r2SCAN run on SrAl2Si2 [P-3m1], at 1 GPa finished: mean atomic volume = 22.3 Å³ per atom
PET-MAD-S 1.6 (machine-learned potential) run on Lu2Y [R-3m, no. 166] finished: mean atomic volume = 29.9 Å³ per atom
PET-MAD-S 1.6 (machine-learned potential) run on La2Ni7 [R-3m, no. 166] finished: mean atomic volume = 14.6 Å³ per atom [expt.: La2Ni7 (P63/mmc): volume = 15.21 Å³/atom (diffraction)]
LDA run on RuAgO3 [Fd-3m, no. 227], ε_[111] = +1%, uniaxial finished: mean atomic volume = 12.1 Å³ per atom
r2SCAN run on Al2PSb [R3m, no. 160], P = 8 GPa finished: mean atomic volume = 22.5 Å³ per atom
PBE run on La2CoAlO6 [P4/mmm, no. 123], P = 5 GPa finished: mean atomic volume = 10.8 Å³ per atom
PET-OMat-S (machine-learned potential) run on RuSe2 [Pa-3] finished: mean atomic volume = 18.0 Å³ per atom [expt.: volume = 17.41 Å³/atom (diffraction)]
GFN1-xTB (tight binding) run on Sc3Si6N11 [P4bm, no. 100] finished: mean atomic volume = 12.1 Å³ per atom